Crystal	Space group	System	Theory	Remark	Result	measured
bismuth orthoniobate (BiNbO4)	Cmc21	-	hybrid DFT (HSE06)	-	longest O–neighbour distance in the first coordination sphere 2.316 Å	-
C6H10Cl4N4Pt	P-1	at 3 gigapascals	HSE06+D3	-	volume 10.9 A^3/atom	C6H10Cl4N4Pt (P-1) at ambient pressure: volume 12.77 Å³/atom (293 K, diffraction)
Fe5Co2Pt intermetallic	R3m	+1.5% isotropic strain within the (0001) plane	DFT (PBEsol)	-	lattice constant a 4.098 Å; length of lattice vector c 19.71 Å; mass per unit volume 10.29 g/cm^3; ⟨dNN⟩ 2.391 Å; minimum distance from Pt to its nearest neighbors 2.531 Å; longest Pt–neighbour distance in the first coordination sphere 2.885 Å	-
cadmium orthogermanate (Cd2GeO4)	I4/mmm	-	BEEF-vdW	-	transverse wave speed cT in a polycrystalline solid 2.911 km s⁻¹; ΘD (elastic) 422.5 K	-
C2H10N2O5	P21212	+2.4% biaxial strain in the (100) plane, other dimensions held	HSE06+D3	-	computed bandgap 5.15 eV	-
FePt2 intermetallic	I41/amd	non-spin-polarized	DFT (r2SCAN)	-	lattice constant a 3.781 Å; length of lattice vector c 22.91 Å; mass per unit volume 18.09 g/cm^3; ⟨dNN⟩ 2.590 Å	-
Be3CdHg3S7	R3m	+1% uniaxial strain along [0001]	DFT (r2SCAN)	-	me* 0.15 m0	-
Cs2NiTeO6	P-3m1	at 12 gigapascals	DFT (r2SCAN)	-	volume 14.8 A^3/atom	-
bcc wolfram	-	uniaxial strain ε = -2.25% along [111]	GFN1-xTB (tight binding)	-	volume 16.9 A^3/atom	unstrained W (Im-3m): volume 15.85 Å³/atom (diffraction)
NiCuIr	Imma	at 4.5 GPa	PBEsol+DMFT	-	computed bandgap 0.00 eV	-
ordered MgS0.5Se0.25Te0.25	P-4m2	-	revTPSS	-	me* 0.26 m0	-
BaSrRu2O6	P63/mmc	at 6 GPa	rMS-RPBEl	-	computed bandgap 0.00 eV	-
ordered TiIn0.5Ga0.5	P4/mmm	-	HSE12s	-	computed bandgap 0.00 eV	-
AuGaS2	I-42d	-	PET-MAD-S 1.6+D3(BJ) (machine-learned potential)	without LO-TO splitting	highest phonon wavenumber at q = 0 (without LO–TO splitting) 363 1/cm	-
Pd2Li13 intermetallic	P-1	-	PET-OMat-S (machine-learned potential)	-	volume 17.1 A^3/atom	-
C5FeO5	C2/c	-2% isotropic strain within the (001) plane	r2SCAN+D3(BJ)	-	me* 4.00 m0	-
TiPd3Au2	Cmmm	-	r2SCAN+rVV10	-	volume 15.5 A^3/atom	-
Mg2Hg2S3Se	R3m	-	PET-OMAD-S (machine-learned potential)	-	volume 24.8 A^3/atom	-
beta-acetonitrile (ethanenitrile)	-	at 2 gigapascals	evGW0@r2SCAN	-	computed bandgap 10.51 eV	-
Au2Ag3 intermetallic	R-3m	-	DFT (LDA)	-	density of states N(E) averaged over approximately EF ± 0.2 eV 0.260 states/eV per atom	-
AlTaNi2	P4/mmm	-	mBEEF	-	volume 12.6 A^3/atom	-
Ga2Al3NP4	R3m	-	DFT (LDA)	doubtful: the gap is so narrow that the bands may be inverted	me* 0.14 m0	-
Fe3Co2Zn3 intermetallic	R3m	at 3 gigapascals	DFT (PBEsol)	-	computed bandgap 0.00 eV	-
RhPd8 intermetallic	I4/mmm	+0.75% isotropic strain within the (001) plane	DFT (r2SCAN)	-	lattice constant a 8.340 Å; length of lattice vector c 3.856 Å; mass per unit volume 11.82 g/cm^3; ⟨dNN⟩ 2.744 Å; minimum distance from Pd to its nearest neighbors 2.742 Å; longest Pd–neighbour distance in the first coordination sphere 2.806 Å	-